Compound  Space group  System  Theory  Result  lab value
EuGe2-type strontium digermanide(11-22) slab  -  -  r2SCAN  E_surf 0.62 J/m^2  -
BiV2O6  P-1  -  r²SCAN+U  cell volume per atom 12.5 Å³/atom  -
Ba1 Ga4  No. 139  -  r2SCAN  cell volume per atom 22.4 Å³/atom  volume = 22.48 Å³/atom (diffraction)
F8 Nb1 Rh1  No. 166  -  r²SCAN+rVV10  ρ_calc 4.92 g/cc; formation energy ΔEcp relative to the most competing phases 202 meV/atom; crystal binding energy relative to isolated atoms 4.52 eV/atom  -
B4 Fe2 Rh3 Sr2  No. 69  double counting: fixed, bands: r2scan, kelvin: 600  r²SCAN+DMFT at 600 K with a fixed double counting, paramagnetic  DMFT-calculated electronic gap of the paramagnet 0.0 eV; correlation-induced mass enhancement calculated with DMFT 1.34; electronic specific heat coefficient γ per formula unit from dynamical mean-field theory 16.8 mJ/(mol K²); maximum persistent local moment μ_loc (one Cartesian component, paramagnetic DMFT) 0.35 Bohr magnetons; largest equal-time local moment ⟨m_z²⟩^(1/2) from dynamical mean-field theory (DMFT) 1.71 Bohr magnetons  -
Cu5 La1 Si1  No. 12  -  r2SCAN  E_form -0.24 eV/atom  -
Mn3 N1 Ti3  No. 227  double counting: fixed, bands: r2scan, kelvin: 600  r²SCAN+DMFT at 600 K with a fixed double counting, paramagnetic  DMFT-calculated electronic gap of the paramagnet 0.0 eV; maximum persistent local moment μ_loc (one Cartesian component, paramagnetic DMFT) 0.69 Bohr magnetons; largest equal-time local moment ⟨m_z²⟩^(1/2) from dynamical mean-field theory (DMFT) 2.18 Bohr magnetons  -
Fe1 Ge1 Nb1  No. 129  -  r2SCAN  bulk modulus B0 180 GPa  -
nickel monosulfide  No. 194  -  r2SCAN  shear elastic modulus 60 GPa; Young's modulus E 152 GPa  -
Ag4Cu5O10  P-1  -  r²SCAN+DMFT at 600 K, paramagnetic  correlation-induced mass enhancement calculated with DMFT 1.10; electronic specific heat coefficient γ per formula unit from dynamical mean-field theory 10.2 mJ/(mol K²); largest equal-time local moment ⟨m_z²⟩^(1/2) from dynamical mean-field theory (DMFT) 0.85 Bohr magnetons; maximum persistent local moment μ_loc (one Cartesian component, paramagnetic DMFT) 0.09 Bohr magnetons; DMFT-calculated electronic gap of the paramagnet 0.0 eV  -
In1 O12 W4  No. 229  ISPIN = 1  r2SCAN  E_form -2.13 eV/atom  -
Cu3VO6  P-1  -  r²SCAN+rVV10  highest magnetic moment on any atom 0.62 Bohr magnetons; spontaneous magnetization 0.00 T; energy of the lowest non-ferromagnetic order relative to the ferromagnetic state -9 meV per magnetic atom  -
Al15 Cr1 Ti4  No. 87  -  PBEsol  ρ_calc 3.54 g/cc; formation energy ΔEcp relative to the most competing phases 13 meV/atom; D(EF) 0.43 per eV per atom  -
CaC2-type barium acetylide  -  -  diffusion Monte Carlo on cohesion (with LDA's fixed nodes, against r²SCAN+rVV10)  DMC correction to the cohesive energy -0.11 eV/atom  -
NaHF2  R-3m  -  G₀W₀@HSE06  lowest direct QP gap from one-shot GW starting from HSE06 13.15 eV; G0W0 offset of the lowest direct gap above the band gap (HSE06 starting point) 0.03 eV  -
zinc orthotellurate  No. 146  -  derived from AFQMC on cohesion (with the RPA's size correction)  correlation part of the cohesive energy 1.91 eV/atom  -
Ga1 Sb1 Sn2  No. 121  -  r²SCAN+rVV10  ρ_calc 5.63 g/cc; formation energy ΔEcp relative to the most competing phases 24 meV/atom; crystal binding energy relative to isolated atoms 3.27 eV/atom; D(EF) 0.01 per eV per atom  -
Al1 Be9 Fe9 Si8  No. 107  -  r2SCAN  magnetic moment 0.00 μB/atom  -
Ge3 Rh3 Ta1  No. 1  -  r2SCAN  ρ_calc 10.33 g/cc; formation energy ΔEcp relative to the most competing phases 126 meV/atom; crystal binding energy relative to isolated atoms 5.59 eV/atom; D(EF) 0.24 per eV per atom  -
O2 Sn3  No. 4  -  r²SCAN+rVV10  E_form -1.10 eV/atom  -
Al1 F6 K1 Li1 Rb1  No. 62  -  HSE06  computed min. direct gap 9.98 eV; computed Eg (with SOC) 9.98 eV  -
Ba1 N4 W1 Zr1  No. 15  -  r2SCAN  magnetic moment 0.00 μB/atom  -
PmTaBr8  P-1  -  r2SCAN  ρ_calc 4.41 g/cc; formation energy ΔEcp relative to the most competing phases 5 meV/atom  -
Cr2GeO5  C2/c  -  r2SCAN  ρ_calc 5.44 g/cc; formation energy ΔEcp relative to the most competing phases 50 meV/atom; crystal binding energy relative to isolated atoms 5.29 eV/atom  -